Simulation summary

r2SCAN+SOC run on orthorhombic NiPtSi2 (Pmc21, no. 26), (010) surface plane, 11.7 Å film finished: E_vac − EF = 4.74 eV
PBE run on Ni, (11-20) film, about 8 Å thick, with Fe for the outermost Ni finished: E_vac − EF = 3.83 eV
PBE run on rhombohedral ordered PbS0.5Se0.5 (R-3m, no. 166), (11-20) surface plane, 6.4 Å film finished: E_vac − EF = 4.36 eV
PBEsol run on orthorhombic Cs2Rb (Fmmm, no. 69), (010) surface plane, 18.9 Å film finished: E_vac − EF = 2.06 eV
PBEsol run on delafossite CoO2Pd, (11-20) surface plane, 5.6 Å film finished: E_vac − EF = 4.72 eV [measured: CoO2Pd (R-3m): work function 7.8 eV (single crystal, (0001) face, scanning tunnelling microscopy)]
PBE run on rhombohedral CuZn (R-3m, no. 166), (11-20) surface plane, 7.8 Å film finished: E_vac − EF = 4.02 eV
PBE run on BFe, slab cut parallel to the (010) plane, about 7 Å thick, with Co for the outermost Fe finished: E_vac − EF = 5.19 eV
PBEsol run on AgZr2 (I4/mmm), (001) surface, 18.2 Å film finished: E_vac − EF = 3.84 eV
r2SCAN run on cubic PdSe2 (Pa-3, no. 205), (010) surface plane, 12.5 Å film finished: E_vac − EF = 4.86 eV [measured: PdSe2 (puckered pentagonal layered, Pbca): work function 4.88 eV (film, 20 layers, Kelvin probe force microscopy)]
r2SCAN run on orthorhombic HfNTi (Cmmm, no. 65), (100) surface plane, 10.4 Å film finished: E_vac − EF = 3.63 eV
r2SCAN+rVV10 run on tetragonal B2CLaNi2 (I4/mmm, no. 139), (100) surface plane, 5.7 Å film finished: E_vac − EF = 3.83 eV
PBEsol run on TaMoN2 (P-3m1), (10-10) surface, 9.9 Å film finished: E_vac − EF = 4.32 eV
PBE run on SnTe2, free-standing 2D crystal finished: E_vac − EF = 5.16 eV
rev-vdW-DF2 run on trigonal Ga2NiS4 (P-3m1, no. 164), free-standing 2D crystal, 2 layers finished: E_vac − EF = 4.55 eV
PBE run on HfS2SeSn2Te3, free-standing 2D crystal finished: E_vac − EF = 5.46 eV
LDA run on monoclinic Cu3Ni (C2/m, no. 12), (010) surface plane, 5.0 Å film finished: E_vac − EF = 4.76 eV